BiInO3 [Pna21] was studied in HSE06, where its calculated E_g^dir equals 4.37 eV, its D_calc equals 8.71 g/cm^3 and its energy relative to the most stable decomposition products equals 44 meV/atom.

Within r2SCAN+rVV10, MgO2Zn [I-42d, no. 122] is found to have a cell volume per atom of 12 Å^3/atom.

S5SnTb2 [Pbam, no. 55] was studied in r2SCAN+rVV10, where its cell volume per atom equals 21 Å^3/atom. As measured, it has a volume of 20.64 Å³/atom (293 K, diffraction).

InTa4 [C2/m, no. 12] was studied in r²SCAN, where its D_calc equals 14.92 g/cm^3, its energy relative to the most stable decomposition products equals 53 meV/atom, its E_coh equals 6.80 eV atom⁻¹ and its electronic density of states at the Fermi level N(E_F) equals 0.88 per eV per atom.

Within r2SCAN+rVV10, CrOCl [Pmmn] is found to have a B_0 of 50 GPa. Measurements on it find a bulk modulus of 29 GPa (orthorhombic FeOCl-type layered ambient phase, single crystal, single-crystal x-ray diffraction in diamond anvil cell).

Ca3La2Ag3RhF18 [P1] was studied in PBE0, where its calculated E_g^dir equals 4.98 eV, its D_calc equals 5.17 g/cm^3 and its energy relative to the most stable decomposition products equals 85 meV/atom.

Within r²SCAN, Hf3N4U [R-3m, no. 166] (remark: the magnetic order is undecided) is found to have a largest atomic magnetic moment of 1.59 μB, a magnetization of 0.24 T, an abs(P(E_F)) of 19 % and an energy change from FM to the most stable non-FM ordering of 0.0 meV per magnetic atom.

The (11-20) surface plane of Ca6N2Te3 [R-3c, no. 167] was studied in r2SCAN+rVV10, where its surface energy σ equals 0.7 J/m2.

Within r2SCAN+rVV10, Pd2Bi3Te [P-3m1] is found to have a cell volume per atom of 26 Å^3/atom.

HfW [Cmmm] was studied in r²SCAN, where its ΔE_f equals 0.2 eV atom⁻¹.

Ba2La4CuPtO10 [Cmmm] was studied in r²SCAN (remark: the magnetic order is undecided), where its magnetic moment per atom equals 0.1 μ_B/atom.

Within r²SCAN, the (0001) surface plane of ilmenite-type CuO3V [R-3, no. 148] is found to have a surface energy σ of 0.5 J/m2.

Within r²SCAN, the (201) surface of Sc3InS [Pnma] (remark: on the In side of (201), with the saddle 0.33 eV below the gas) is found to have a kinetic barrier to dissociative adsorption of H2 gas with the r2SCAN meta-GGA of 0 eV.

CuNZr3 [Cmcm, no. 63] was studied in r²SCAN, where its B_0 equals 153 GPa.

Within GGA-PBEsol, CHf4N [I41md, no. 109] is found to have a magnetic moment per atom of 0.0 μ_B/atom.

Within r2SCAN+rVV10, the (010) surface plane of BaGaPd2 [Pnma, no. 62] is found to have a surface energy σ of 0.8 J/m2.

Within G0W0 with spin-orbit coupling, In28Ga3AlO48 [P-1] is found to have a calculated band gap E_g of 3.0 eV.

Within r²SCAN, the (100) surface plane of LaOS [Cmce, no. 64] is found to have an ionization potential (IP) of 5.5 eV.

Within r²SCAN, the (116) surface plane of Be3Rh4Si [I4/mmm, no. 139] is found to have a surface energy σ of 2.6 J/m2.

In2S6Zn3 [P3m1, no. 156] was studied in r2SCAN+rVV10, where its calculated E_g^dir equals 0.32 eV. Experiment gives it a band gap of 2.8 eV (optical absorption).

Within a hydrogen-like model (on r2SCAN+rVV10's band mass), a substitutional Te impurity at the As site (Te_As) in AsIn2Sb [P-4m2, no. 115] (remark: a hydrogen-like estimate) is found to have a HSE06 energy separation between the deepest defect level and the nearest band edge of 0.00 eV and a Te donor level below the conduction band minimum (HSE06) of 0.00 eV.

As2Co2Sr [I4/mmm, no. 139] was studied in r²SCAN, where its magnetic moment per atom equals 0.0 μ_B/atom.

The (110) surface plane of Ir2O7Y2 [Fd-3m, no. 227] was studied in r²SCAN, where its surface energy σ equals 1.8 J/m2.

Within r²SCAN, Ga2Ge4Mn6Sc [P-6m2, no. 187] is found to have a ΔE_f of -0.3 eV atom⁻¹.

Within HSE06, CuEr2Ge4O12 [P-1, no. 2] (remark: 4f levels left out) is found to have a calculated E_g^dir of 4.60 eV and a calculated band gap including spin-orbit coupling of 4.29 eV.

Co2PdS4 [Fd-3m, no. 227] was studied in r²SCAN, where its shear modulus equals 27 GPa and its elastic modulus equals 77 GPa.

AlCuMg2Se4 [I-42m, no. 121] was studied in HSE06, where its cell volume per atom equals 24 Å^3/atom.

Within r²SCAN, AuCu3-type Tl3Y is found to have a ΔE_f of -0.3 eV atom⁻¹.

Within r²SCAN, AgNY3 [Pnma, no. 62] is found to have a magnetic moment per atom of 0.0 μ_B/atom.

Within r²SCAN, a C interstitial defect (C_i) in AlFe3Si2 [P4/mmm, no. 123] is found to have an E_b of one added C atom of -1.99 eV, a relaxation volume Ω_rel of an interstitial carbon atom of 10.1 Å³ and a change in total magnetization of the cell upon insertion of one C atom of 0.00 μB.

Within GGA-PBEsol, the (11-28) surface plane of CoMoP2 [P63/mmc, no. 194] (spin-paired calculation) is found to have a surface energy σ of 2.1 J/m2.

Within r²SCAN, PdAl7Ru8O32 [P-1] is found to have a shear modulus of 111 GPa and an elastic modulus of 287 GPa.